Calculated properties

Task: estimate the DFT-r2SCAN result for BaLa2Ti3O10 in Cmcm, orthorhombic.
Answer: r2SCAN gap without the coupling 2.53 eV
Measurements on BaLa2Ti3O10 (C222) find a band gap of 3.33 eV (powder, diffuse reflectance).

Task: estimate the DFT-r2SCAN result for Ca2CeThP4 in P2/m, monoclinic.
Answer: r2SCAN gap without the coupling 0.79 eV